Simulation summary

| crystal | symmetry | system | functional | result | expt. |
|---|---|---|---|---|---|
| Cr8GaGe3C4 | Pmm2 | - | r2SCAN | cell volume per atom 11.7 Å^3/atom | - |
| MnS2 | P21/m | double counting: fixed, bands: r2scan, kelvin: 600 | r²SCAN+DMFT at 600 K with a fixed double counting, paramagnetic | DMFT-calculated electronic gap of the paramagnet 0.0 eV; maximum persistent local magnetic moment along one axis in the paramagnetic state (DMFT) 1.40 μ_B; largest instantaneous local magnetic moment along one axis from DMFT 2.27 μ_B | MnS2 (Pa-3): band gap 2.0 eV (approximate value quoted from Zhou et al.) |
| Ba10Ni5O17 | Immm | (001) surface | r2SCAN | E_vac − EF 2.41 eV | - |
| FeCuGa | Cmcm | - | r2SCAN | max. atomic moment 2.82 μ_B; Js 0.00 T; absolute value of the spin polarization at EF 0.00 %; ferromagnetic stabilization energy relative to the lowest competing magnetic order -66 meV per magnetic atom | - |
| Hf3SbAs2 | P63/mmc | - | r2SCAN | shear modulus of elasticity 57 GPa; Young's modulus (Y) 147 GPa | - |
| CrHf3N5 | Cmc21 | - | r2SCAN | cell volume per atom 11.3 Å^3/atom | - |
| In3BiTe | P21/m | - | r²SCAN+rVV10 | cell volume per atom 31.9 Å^3/atom | - |
| Na2HfS3 | Cmcm | - | HSE06 | net magnetization 0.00 μ_B/atom | - |
| GaMo3N5 | P-6m2 | - | r2SCAN | cell volume per atom 11.0 Å^3/atom | - |
| CoGeNS2 | Pmn21 | - | r²SCAN+rVV10 | net magnetization 0.00 μ_B/atom | - |
| Fe3CoB3 | C2/m | - | r2SCAN | mass per unit volume 7.25 g/cc; decomposition energy (negative if stable) 14 meV per atom; cohesion energy 5.58 eV per atom; Fermi-level density of states 0.48 per eV per atom | - |
| TiTeF8 | P21/m | - | r²SCAN+rVV10 | cell volume per atom 15.7 Å^3/atom | - |
| KTlGe2Te3 | P213 | - | r²SCAN+rVV10 | mass per unit volume 5.58 g/cc; decomposition energy (negative if stable) 100 meV per atom; cohesion energy 3.02 eV per atom | - |
| MnFeCo | P-3m1 | (10-12) facet | r2SCAN | E_vac − EF 4.84 eV | - |
| MgB6H5 | Imma | - | HSE06 | computed band-gap energy 3.94 eV | - |
| MnFeO3 | Cc | - | HSE06 | average altermagnetic spin splitting (HSE06) 0.060 eV | - |
| OsRe3O8 | Immm | - | r2SCAN | mass per unit volume 11.26 g/cc; decomposition energy (negative if stable) 185 meV per atom; cohesion energy 5.86 eV per atom; Fermi-level density of states 0.42 per eV per atom | - |
| V7CrGa4N4 | P63mc | - | PBEsol | ΔEf -0.83 eV per atom | - |
| TlLaCu6O8 | Fm-3m | - | r²SCAN+U | net magnetization 0.00 μ_B/atom | - |
| Nb12CrGa5C6 | Amm2 | - | r2SCAN | net magnetization 0.00 μ_B/atom | - |
| FeSi3 | Pbam | - | r2SCAN | mass per unit volume 4.38 g/cc; decomposition energy (negative if stable) 85 meV per atom; cohesion energy 4.80 eV per atom; Fermi-level density of states 0.16 per eV per atom | - |
| Ba2Sr2BeO5 | P21/m | - | r2SCAN | computed minimum vertical gap between the valence and conduction bands 2.40 eV | - |
| V2MoIn | Fm-3m | (210) facet | r2SCAN | E_vac − EF 4.04 eV | - |
| BaNiInO4 | Pnma | - | r²SCAN+U | mass per unit volume 6.24 g/cc; decomposition energy (negative if stable) 43 meV per atom | - |
| Pt3HgCd2 | Cmmm | - | the RPA on the bulk modulus (on r²SCAN's orbitals) | RPA bulk modulus 170 GPa | - |
| Mn4B | Pm-3m | - | r2SCAN | bulk elastic modulus 93 GPa | - |
| Fe2O(PO4) | I41/amd | - | r²SCAN+U | net magnetization 0.00 μ_B/atom | - |
| Cr2ZrGeSe6 | Fdd2 | - | r2SCAN | max. atomic moment 2.95 μ_B; Js 0.30 T; ferromagnetic stabilization energy relative to the lowest competing magnetic order 19 meV per magnetic atom | - |
| Cu2Ru2O5 | Pmmn | - | r2SCAN | computed band-gap energy 0.16 eV | - |
| BiAuSc2O6 | Imm2 | - | r²SCAN+rVV10 | net magnetization 0.00 μ_B/atom | - |
| Cu2MnTiO6 | P1 | - | r²SCAN+U | max. atomic moment 2.60 μ_B; Js 0.59 T | - |
| Sc(IO3)(SeO4) | P3 | - | diffusion Monte Carlo on cohesion (with LDA's fixed nodes, against r²SCAN) | DMC correction to the cohesive energy -0.12 eV per atom | - |